DFT results

According to HSE06, Sr₂LuTaO₆ (P2₁/c, No. 14) has a theoretical minimum direct energy gap of 5.49 eV.
At the HSE06 level, KLuPo2 (P63/mmc) shows a theoretical minimum direct energy gap of 2.13 eV.
According to r2SCAN, Pb₂HgWO₆ (C2, No. 5) has a theoretical minimum direct energy gap of 3.14 eV.
At the r²SCANh level, Ac4BiO4Br (C2/m) shows a theoretical minimum direct energy gap of 0.87 eV and a density of 8.42 g/cm³.
At the HSE06 level, Pb₂MgF₆ (P2₁/c, No. 14) shows a theoretical minimum direct energy gap of 6.20 eV, a density of 7.10 g/cm³ and a signed distance to the hull of all other phases (positive above) of 16 meV per atom.
At the HSE06 level, Cs₃AgSn₄ (Imm2, No. 44) shows a theoretical minimum direct energy gap of 1.30 eV.
At the r²SCAN+rVV10 level, MnI₂·2H₂O (Cm, No. 8) shows a theoretical minimum direct energy gap of 3.20 eV.
According to r²SCAN+U, Hg2AlCrF5 (Cmmm) has a theoretical minimum direct energy gap of 0.82 eV.
At the HSE06 level, La₂YWN₅ (Fmmm, No. 69) shows a theoretical minimum direct energy gap of 1.48 eV.
According to HSE06, LaBiCu₂S₄ (P2₁, No. 4) has a theoretical minimum direct energy gap of 2.16 eV.
According to HSE06, K₂O (I4/m, No. 87) has a theoretical minimum direct energy gap of 1.23 eV, a density of 1.61 g/cm³ and a signed distance to the hull of all other phases (positive above) of 59 meV per atom. Measurements on K2O (cubic, Fm-3m) find a density of 2.32 g/cm³ (298 K).
At the HSE06 level, Sr₂CuInO₃S (P4/nmm, No. 129) shows a theoretical minimum direct energy gap of 2.00 eV, a density of 5.53 g/cm³ and a signed distance to the hull of all other phases (positive above) of 46 meV per atom. When it is measured, the band gap is 2.29 eV (powder, diffuse reflectance).
At the HSE06 level, Ba₃SrI₈ (I4/mmm, No. 139) shows a theoretical minimum direct energy gap of 4.16 eV.
At the r²SCAN+rVV10 level, HfZrS4 (P2/m) shows a theoretical minimum direct energy gap of 1.38 eV.
At the r2SCAN level, antifluorite Na₂Se (spin-paired calculation) shows a theoretical minimum direct energy gap of 2.67 eV.
According to HSE06, SbAsO₄ (P2₁/m, No. 11) has a theoretical minimum direct energy gap of 4.93 eV.